Computed values

Compound  Space group  Case  Method  Remark  Result  experimental value
trinickel silicide  Pm-3m, #221  -  r2SCAN meta-GGA  -  cell parameter a 3.464 Å; calculated density 8.153 g cm⁻³; average nearest-neighbor distance ⟨dNN⟩ 2.450 Å  a = 3.5 Å (L1_2), density 7.87 g/cm³
Ruddlesden–Popper Ti₃Sr₄O₁₀  -  -  r2SCAN meta-GGA  -  cell parameter a 3.905 Å; c lattice constant 28.14 Å; calculated density 5.062 g cm⁻³; average nearest-neighbor distance ⟨dNN⟩ 2.107 Å; shortest Ti nearest-neighbour distance 1.946 Å; first-shell Ti bond distance (max.) 1.989 Å  a = 3.9 Å (Ruddlesden-Popper n=3)
AlGa₂BN₄  P-42m, #111  (001) biaxial strain, ε = +0.75%  r2SCAN meta-GGA  -  cell parameter a 4.285 Å; c lattice constant 4.222 Å; calculated density 4.997 g cm⁻³; average nearest-neighbor distance ⟨dNN⟩ 1.752 Å; shortest B nearest-neighbour distance 1.651 Å; first-shell B bond distance (max.) 1.651 Å  -
monoclinic nickel diphosphide  -  -  r2SCAN meta-GGA  -  cell parameter a 6.459 Å; cell length b 5.568 Å; c lattice constant 5.591 Å; calculated density 4.562 g cm⁻³; average nearest-neighbor distance ⟨dNN⟩ 2.193 Å; lattice parameter β (conventional cell) 119.1 degrees  a = 6.374, b = 5.616, c = 5.629 Å (single crystal, 100 K, single-crystal X-ray diffraction, on the paper's own axes), density 4.576 g/cm³ (x-ray)
MgSnSe₂  P6₃mc, #186  -  r²SCAN+rVV10  -  cell parameter a 4.115 Å; c lattice constant 15.36 Å; calculated density 4.439 g cm⁻³; average nearest-neighbor distance ⟨dNN⟩ 2.632 Å  -
CaV2O6  C2/m  +1% uniaxial strain along [001]  r2SCAN meta-GGA  doubtful: two programs disagree under PBEsol  cell parameter a 10.08 Å  CaV2O6 (C2/m): a = 10.063, b = 3.674, c = 7.04 Å (powder, synchrotron X-ray diffraction, on the paper's own axes)
La2PtAl3  R-3m  -  r2SCAN meta-GGA  -  cell parameter a 5.675 Å; c lattice constant 13.65 Å; calculated density 7.245 g cm⁻³; average nearest-neighbor distance ⟨dNN⟩ 2.967 Å; shortest La nearest-neighbour distance 3.293 Å; first-shell La bond distance (max.) 3.476 Å  -
ZnRu₃V₂  P4/mmm, #123  -1.6% uniaxial deformation along [001]  r2SCAN meta-GGA  -  cell parameter a 3.005 Å; c lattice constant 8.819 Å; calculated density 9.812 g cm⁻³; average nearest-neighbor distance ⟨dNN⟩ 2.541 Å; shortest Zn nearest-neighbour distance 2.632 Å; first-shell Zn bond distance (max.) 3.005 Å  -
BaSbAs  P3m1, #156  -  r2SCAN meta-GGA  -  cell parameter a 4.855 Å; c lattice constant 4.822 Å; calculated density 5.636 g cm⁻³; average nearest-neighbor distance ⟨dNN⟩ 3.066 Å  -
Sc2InAlN4  C2/m  -  r2SCAN meta-GGA  -  cell parameter a 10.31 Å; cell length b 3.160 Å; c lattice constant 5.495 Å; calculated density 5.431 g cm⁻³; average nearest-neighbor distance ⟨dNN⟩ 2.164 Å; lattice parameter β (conventional cell) 100.6 degrees  -
AlGe₂Sb  I-42d, #122  (001) biaxial strain, ε = +1.6%  HSE06 hybrid DFT  -  cell parameter a 6.041 Å; c lattice constant 11.82 Å; calculated density 4.528 g cm⁻³; average nearest-neighbor distance ⟨dNN⟩ 2.560 Å; shortest Ge nearest-neighbour distance 2.520 Å; first-shell Ge bond distance (max.) 2.678 Å  -
LuRbO₂  P6₃/mmc, #194  -  r2SCAN meta-GGA  -  cell parameter a 3.409 Å; c lattice constant 12.97 Å; calculated density 7.438 g cm⁻³; average nearest-neighbor distance ⟨dNN⟩ 2.425 Å  LuRbO2 (R-3m): density 7.6 g/cm³
gallium antimonide  -  -  DFT (PBEsol)  -  cell parameter a 6.112 Å; calculated density 5.570 g cm⁻³; average nearest-neighbor distance ⟨dNN⟩ 2.647 Å; shortest Sb nearest-neighbour distance 2.647 Å; first-shell Sb bond distance (max.) 2.647 Å  a = 6.12 Å (zincblende, 293 K), density 5.614 g/cm³ (zincblende)
monoclinic silver carbonate  -  P = 10 GPa  r2SCAN meta-GGA  -  cell parameter a 2.946 Å; cell length b 9.416 Å; c lattice constant 4.756 Å; calculated density 6.949 g cm⁻³; average nearest-neighbor distance ⟨dNN⟩ 1.594 Å; shortest C nearest-neighbour distance 1.274 Å  Ag2CO3 (P21/m): a = 4.852, b = 9.553, c = 3.255 Å (diffraction structure refinement, on the paper's own axes); Ag2CO3 (monoclinic, P21/m) at ambient pressure: density 6.077 g/cm³ (293 K)
Mg₃Cd₃S₅Te  P3m1, #156  -  r2SCAN meta-GGA  -  cell parameter a 4.162 Å; c lattice constant 20.37 Å; calculated density 3.792 g cm⁻³; average nearest-neighbor distance ⟨dNN⟩ 2.510 Å  -
CrV₄  I4/m, #87  -  r2SCAN meta-GGA  -  cell parameter a 6.620 Å; c lattice constant 2.928 Å; calculated density 6.618 g cm⁻³; average nearest-neighbor distance ⟨dNN⟩ 2.503 Å  -
ordered Ga₀.₄Sc₀.₄Al₀.₂N  R3m, #160  -  r2SCAN meta-GGA  -  cell parameter a 3.048 Å; c lattice constant 37.13 Å; calculated density 5.442 g cm⁻³; average nearest-neighbor distance ⟨dNN⟩ 2.136 Å; shortest Ga nearest-neighbour distance 2.117 Å; first-shell Ga bond distance (max.) 2.151 Å  -
Ge₃SeTe₂  P3m1, #156  -  HSE06 hybrid DFT  -  cell parameter a 4.098 Å; c lattice constant 10.73 Å; calculated density 5.872 g cm⁻³; average nearest-neighbor distance ⟨dNN⟩ 2.756 Å; shortest Se nearest-neighbour distance 2.674 Å; first-shell Se bond distance (max.) 3.149 Å  -
ordered Mg₀.₂₅Zn₀.₂₅Cd₀.₅Te  Cm, #8  (010) biaxial strain, ε = +1.5%  r2SCAN meta-GGA  -  cell parameter a 15.30 Å; cell length b 4.476 Å; c lattice constant 7.990 Å; calculated density 5.082 g cm⁻³; average nearest-neighbor distance ⟨dNN⟩ 2.753 Å; shortest Cd nearest-neighbour distance 2.829 Å  -
KClF  I4/mmm, #139  -  HSE06 hybrid DFT  -  cell parameter a 3.805 Å; c lattice constant 18.96 Å; calculated density 2.264 g cm⁻³; average nearest-neighbor distance ⟨dNN⟩ 2.387 Å  -
KFrI₂  R-3m, #166  (0001) biaxial strain, ε = +3%  r2SCAN meta-GGA  -  cell parameter a 5.425 Å; c lattice constant 25.51 Å; calculated density 3.953 g cm⁻³; average nearest-neighbor distance ⟨dNN⟩ 3.716 Å; shortest K nearest-neighbour distance 3.640 Å; first-shell K bond distance (max.) 3.640 Å  -
Ac2YTl3Te6  C2/m  +2% biaxial strain in the (010) plane  HSE06 hybrid DFT  -  cell parameter a 8.290 Å; cell length b 13.88 Å; c lattice constant 8.757 Å; calculated density 6.674 g cm⁻³; average nearest-neighbor distance ⟨dNN⟩ 3.261 Å; shortest Te nearest-neighbour distance 3.128 Å  -
InCuPt₂  I4/mmm, #139  -  r2SCAN meta-GGA  -  cell parameter a 4.063 Å; c lattice constant 7.468 Å; calculated density 15.31 g cm⁻³; average nearest-neighbor distance ⟨dNN⟩ 2.759 Å; shortest Pt nearest-neighbor distance 2.759 Å  -
AlPtTa  F-43m, #216  -  r2SCAN meta-GGA  -  cell parameter a 6.035 Å; calculated density 12.18 g cm⁻³; average nearest-neighbor distance ⟨dNN⟩ 2.613 Å; shortest Ta nearest-neighbour distance 2.613 Å; first-shell Ta bond distance (max.) 2.613 Å  -
Fe3S4  Fd-3m  at 5 GPa  DFT (PBEsol)  doubtful  cell parameter a 9.130 Å; calculated density 5.162 g cm⁻³; average nearest-neighbor distance ⟨dNN⟩ 2.106 Å; average S-site bond length (4 nearest neighbors) 2.193 Å  Fe3S4 (greigite, Fd-3m) at ambient pressure: density 4.079 g/cm³ (X-ray)
pyrite-type SiN₂  -  -  r2SCAN meta-GGA  -  cell parameter a 4.441 Å; calculated density 4.255 g cm⁻³; average nearest-neighbor distance ⟨dNN⟩ 1.614 Å  a = 4.437 Å
Pd₂MgSb  Fm-3m, #225  -  r2SCAN meta-GGA  -  cell parameter a 6.489 Å; calculated density 8.725 g cm⁻³; average nearest-neighbor distance ⟨dNN⟩ 2.810 Å  a = 6.452 Å (full Heusler (MnCu2Al type), 300 K, powder XRD)
sulfur  Cmcm, #63  P = 2 GPa  HSE06+D3  -  cell parameter a 9.259 Å; cell length b 5.045 Å; c lattice constant 3.783 Å; calculated density 2.410 g cm⁻³; average nearest-neighbor distance ⟨dNN⟩ 1.858 Å; shortest S nearest-neighbour distance 1.858 Å  S (rhombic α, Fddd) at ambient pressure: density 2.07 g/cm³ (293 K)
GaInCdSe₂Te₂  C2, #5  -2.4% uniaxial deformation along [001]  r2SCAN meta-GGA  -  cell parameter a 8.506 Å; cell length b 11.61 Å; c lattice constant 6.010 Å; calculated density 5.391 g cm⁻³; average nearest-neighbor distance ⟨dNN⟩ 2.549 Å; shortest In nearest-neighbour distance 2.620 Å  -
B19 PtNb  -  -  r2SCAN meta-GGA  -  cell parameter a 4.625 Å; cell length b 2.788 Å; c lattice constant 5.033 Å; calculated density 14.74 g cm⁻³; average nearest-neighbor distance ⟨dNN⟩ 2.788 Å  -
ordered In₀.₈Al₀.₂P₀.₈As₀.₂  I-4m2, #119  -  r2SCAN meta-GGA  -  cell parameter a 4.138 Å; c lattice constant 29.32 Å; calculated density 4.531 g cm⁻³; average nearest-neighbor distance ⟨dNN⟩ 2.517 Å  -
CuPtPS₂  Cmc2₁, #36  -  r2SCAN meta-GGA  -  cell parameter a 3.684 Å; cell length b 15.70 Å; c lattice constant 5.735 Å; calculated density 7.081 g cm⁻³; average nearest-neighbor distance ⟨dNN⟩ 2.218 Å  -